compound	symmetry	system	theory	remark	calculated band gap [eV]	experimental value
monoclinic SnPtS<sub>2</sub>Se<sub>2</sub>	P2/m	-	DFT-LDA	-	0.17	-
monoclinic ordered W<sub>0.5</sub>Mo<sub>0.5</sub>S<sub>1.5</sub>Se<sub>0.5</sub>	Cm	nanosheet, number of layers: 1	r²SCAN+D3(BJ)	-	1.75	-
GeTe	-	(11-20) thin film, ≈13 Å thick, Ge → Cd substitution at the outermost Ge sites	PBE0@PBE	-	1.49	-
tetragonal Hf<sub>2</sub>Si	I4/mcm	(101) facet, 14.0 Å thin film	DFT-LDA	-	0.00	-
rhombohedral ordered InP<sub>0.5</sub>As<sub>0.5</sub>	R-3m	(11-20) facet, 7.8 Å thin film	DFT-LDA	-	0.00	-
rhombohedral NaAgTaSbO<sub>6</sub>	R3	-	HSE	-	3.51	-
monoclinic As<sub>2</sub>O<sub>3</sub>	P2<sub>1</sub>/c	-	HSE06@PBE	-	4.48	As2O3 (phase not stated): band gap 4.0 eV (approximate value)
tetradymite-type Sb<sub>2</sub>SeTe<sub>2</sub>	R-3m	nanosheet, number of layers: 1	HSE	-	0.99	bulk Sb2SeTe2 (R-3m): band gap 0.34 eV (296 K, optical transmission)
half-Heusler ZrCoBi	-	(110) facet, 6.6 Å thin film	SCAN	doubtful: the gap is so narrow that the bands may be crossed or inverted	0.04	-
rutile MgF<sub>2</sub>	-	-	DFT-LDA	-	6.73	band gap 12.2 eV
orthorhombic ordered In<sub>0.5</sub>Ga<sub>0.5</sub>P	Pmn2<sub>1</sub>	(100) facet, 6.0 Å thin film	HSE06@PBE	-	1.17	bulk In0.5Ga0.5P (alloy, F-43m): band gap 1.9 eV (298 K, direct, random alloy (disordered Ga/In))
rhombohedral Cu<sub>3</sub>VSe<sub>3</sub>S	R3m	-	GGA-PBE	-	0.81	-
IrNi2CuPtAl5	Cm	-	GGA-PBE	-	0.00	-
WMoSe4	C2/m	sheet, 3 layers	r²SCAN	-	1.20	Mo0.5W0.5Se2 (monolayer, P63/mmc): optical gap 1.65 eV (monolayer, 12 K, photoluminescence)
hexagonal TiAl	P-6m2	(11-20) facet, 8.6 Å thin film	GGA-PBEsol	-	0.00	bulk TiAl (P4/mmm): band gap 0 eV (metallic, no gap)
orthorhombic Ag<sub>3</sub>PS<sub>4</sub>	Pmn2<sub>1</sub>	(100) facet, 11.3 Å thin film	PBE0@PBE	-	3.64	bulk Ag3PS4 (Pmn21): band gap 2.43 eV (powder, diffuse reflectance)
HfZrS4	P2/m	-	HSE	-	1.49	-
monoclinic ordered Bi<sub>2</sub>S<sub>0.5</sub>Se<sub>0.5</sub>Te<sub>2</sub>	C2/m	nanosheet, 2 layers thick	DFT-LDA	-	0.53	-
monoclinic ordered In<sub>0.4</sub>Al<sub>0.6</sub>As	C2	-	vdW-DF	-	0.62	-
orthorhombic MgCd<sub>2</sub>S<sub>3</sub>	Pmn2<sub>1</sub>	(100) facet, 6.1 Å thin film	GGA-PBEsol	-	2.17	-
monoclinic HfO<sub>2</sub>	P2<sub>1</sub>/c	-	GGA-PBE	-	4.00	band gap 6.0 eV (monoclinic, approximate)
pyrite-type NiS<sub>2</sub>	-	(110) facet, 7.8 Å thin film	revPBE	-	0.00	bulk NiS2 (Pa-3): band gap 0.27 eV
rhombohedral ordered Si<sub>0.5</sub>Ge<sub>0.5</sub>	R-3m	-	HSE06@PBE	-	0.95	Si0.5Ge0.5 (alloy, amorphous): optical gap 1.45 eV (film, hydrogenated a-Si,Ge:H, about 50 at.% Ge, glow discharge, Tauc plot)
tetragonal ordered Hf<sub>0.5</sub>Ti<sub>0.5</sub>O<sub>2</sub>	I-4m2	(100) facet, 3.9 Å thin film	HSE	-	5.39	Hf0.5Ti0.5O2 (orthorhombic, Pbcn): optical gap 3.42 eV (film, annealed, indirect allowed transition, XPS Hf:Ti 0.38:0.62, optical absorption)
LaBi2	Cmce	(110) surface, 4.6 Å film	GGA-PBEsol	-	0.00	-
anatase TiO2	I41/amd	-	BLYP	-	2.21	band gap 3.26 eV (anatase)
tetragonal CaSnF<sub>2</sub>I<sub>2</sub>	P4mm	nanosheet, number of layers: 1	DFT-LDA	-	2.21	-
Ge<sub>4</sub>H	-	nanosheet	r²SCAN	-	0.25	-
Ga2O3	-	(100) film, about 12 Å thick	HSE06+D3(BJ)	-	4.05	-
Al2NP	P3m1	(11-20) surface, 7.0 Å film	HSE	-	2.40	-
monoclinic ZrGe<sub>2</sub>SiO<sub>8</sub>	P2/m	-	PBE0@PBE	-	4.29	-
InAlPAs	R3m	(11-20) surface, 16.3 Å film	GGA-PBEsol	-	0.86	-